Simulation summary

r2SCAN predicts that Hf2ZrTiN4 (No. 10) has an imaginary dielectric function ε2 (interband only) at 0.5 eV of 71, an imaginary dielectric function ε2 (interband only) at 0.75 eV of 29, an imaginary dielectric function ε2 (interband only) at 1 eV of 12, an imaginary dielectric function ε2 (interband only) at 1.25 eV of 6.9, an imaginary dielectric function ε2 (interband only) at 1.5 eV of 5.1 and an imaginary dielectric function ε2 (interband only) at 2 eV of 3.1.
HSE06 gives Ni3S2 (P-421m) a calculated Eg of 0.00 eV. Measurements on Ni3S2 (R32) find a band gap of 0 eV (a metal, no gap).
r2SCAN+rVV10 predicts that (NH4)2S2O8 (No. 14) has an average volume per atom of 9.0 Å³ per atom. Experimentally, it has a volume of 9.41 Å³/atom (153 K, diffraction).
r2SCAN+rVV10 predicts that rubidium telluride (No. 194) has an electron occupation of the 4p subshell per rubidium atom of 6.0, a centre of gravity of the occupied Rb 4p states with respect to the top of the valence band of -11.57 eV, an electron occupation of the 5s subshell per tellurium atom of 1.8, a centre of gravity of the occupied Te 5s states with respect to the top of the valence band of -9.13 eV, an electron occupation of the 5p subshell per tellurium atom of 5.3 and a centre of gravity of the occupied Te 5p states with respect to the top of the valence band of -0.79 eV.